| Formula | Space group | Case | observed | Theory | Remark | Result |
|---|---|---|---|---|---|---|
| Ba3 F5 Mn1 Sb1 | P4/nmm | - | - | r2SCAN+U | - | calculated smallest direct gap 1.38 eV |
| As1 Se1 U1 | P4/nmm | - | density = 9.831 g/cm³ (PbFCl type, X-ray diffraction) | r²SCAN | - | calculated density 9.37 g/cm³; decomposition energy (negative if stable) -79 meV/atom; E_coh 4.96 eV/atom; density of states at the Fermi energy 0.54 per eV per atom |
| orthorhombic SrCuO₂ | - | - | - | r2SCAN+rVV10 | - | magnetic moment per atom 0.00 μ_B/atom |
| K2 Po4 Ta1 Tl1 | I4̄2m | - | - | HSE | - | calculated E_g 1.65 eV |
| Co2 H1 | P3̄m1 | double counting: fixed, kelvin: 600 | - | PBEsol+DMFT at 600 K with a fixed double counting, paramagnetic | - | gap in the paramagnetic DMFT spectral function 0.0 eV; effective mass enhancement from dynamical mean-field theory 2.1; Sommerfeld constant per formula unit calculated within DMFT 41.8 mJ/(mol K²); largest long-lived local moment along one axis in paramagnetic DMFT 0.7 Bohr magnetons; largest unscreened (instantaneous) local moment along one axis within DMFT 1.56 Bohr magnetons |
| K2TeCl2F4 | I4/mmm | - | - | r2SCAN+rVV10 | - | modulus of rigidity 5 GPa; modulus of elasticity in tension 13 GPa |
| As2 F7 La3 Mn2 | Imm2 | transition: Néel | - | r2SCAN linear response, Monte Carlo | - | Néel temperature from linear-response theory 245 K |
| Ag2 Si1 Sr1 Te4 | I4̄2m | - | - | HSE | - | magnetic moment per atom 0.00 μ_B/atom |
| Mg1 Pt4 Rb1 | Cmmm | - | - | r²SCAN | - | V/N 20.3 A^3/atom |
| NaRe2ON3 | Pm | - | - | r²SCAN | - | magnetic moment per atom 0.00 μ_B/atom |
| Au1 Br1 La2 N2 | Cmmm | - | - | r²SCAN | - | formation energy per atom -1.19 eV/atom |
| Ca12Ni2Sn3 | I4/mmm | - | - | r²SCAN | - | calculated density 3.08 g/cm³; decomposition energy (negative if stable) 52 meV/atom; E_coh 2.97 eV/atom; density of states at the Fermi energy 0.30 per eV per atom |
| As1 Se1 Th1 | P4/nmm | - | - | r²SCAN | - | bulk modulus K 91 GPa |
| Ba1 Se3 Zr1 | R3̄ | - | - | r2SCAN+rVV10 | - | magnetic moment per atom 0.00 μ_B/atom |
| Au1 Lu1 Pt1 | F4̄3m | - | - | GGA-PBE | - | magnetic moment per atom 0.00 μ_B/atom |
| Cl6 Co1 Mn1 Tl2 | P4/mmm | - | - | r2SCAN+U+rVV10 | - | maximum local moment m_max 4.40 Bohr magnetons; saturation magnetization 0.00 T; energy by which FM order is favored over the best competing order -72 meV per magnetic atom |
| Ca5 Fe3 O12 | P1̄ | - | - | r2SCAN+U | - | calculated density 4.02 g/cm³; decomposition energy (negative if stable) 71 meV/atom; density of states at the Fermi energy 0.10 per eV per atom |
| Co2 Ga3 Ni4 Ta3 | I4/mmm | - | - | r²SCAN | - | calculated E_g 0.00 eV |
| LiTa2WAu2 | C2/m | - | - | r²SCAN | - | calculated density 15.77 g/cm³; decomposition energy (negative if stable) 109 meV/atom; E_coh 5.54 eV/atom; density of states at the Fermi energy 0.60 per eV per atom |
| SrB12 | Fm-3m | - | - | GGA-PBE | - | formation energy per atom -0.05 eV/atom |
| BaSm2CoO5 | Immm | - | - | HSE | 4f moments left out | magnetic moment per atom 0.00 μ_B/atom |
| Ca1 O2 Tl2 | P3̄m1 | - | - | r2SCAN+rVV10 | - | calculated density 8.47 g/cm³; decomposition energy (negative if stable) -22 meV/atom; E_coh 4.27 eV/atom |
| Sn1 Ti2 Zr1 | P4₂/mmc | - | - | r²SCAN | - | formation energy per atom -0.33 eV/atom |
| LiIrF4 | P2/c | no spin | - | r²SCAN | - | formation energy per atom -2.06 eV/atom |
| Be1 Cu2 S2 | I4̄2d | - | - | HSE | - | V/N 14.5 A^3/atom |
| Mn1 Nb3 P4 | P3̄m1 | - | - | r²SCAN | - | calculated density 6.05 g/cm³; decomposition energy (negative if stable) 28 meV/atom; E_coh 5.45 eV/atom; density of states at the Fermi energy 0.38 per eV per atom |
| cubic perovskite SrSiO₃ | - | no spin | SrSiO3 (C2/c): formation enthalpy = -1633.9 kJ/mol (298 K) | GGA-PBE | - | formation energy per atom -2.69 eV/atom |
| Gd2 Te3 | R3̄ | - | - | r2SCAN+rVV10 | - | V/N 36.8 A^3/atom |
| CsYMgF6 | Imma | - | - | r²SCAN | - | calculated density 3.69 g/cm³; decomposition energy (negative if stable) 39 meV/atom; E_coh 5.22 eV/atom |
| ordered Na₀.₅Li₀.₅CrF₃ | Pc | - | - | r²SCAN | - | magnetic moment per atom 0.00 μ_B/atom |
| Ca5SnBr6 | C2/m | - | - | HSE | - | calculated smallest direct gap 1.85 eV |
| B1 Se3 Tl1 | Cc | - | volume = 24.00 Å³/atom (diffraction) | GGA-PBE | - | V/N 26.3 A^3/atom |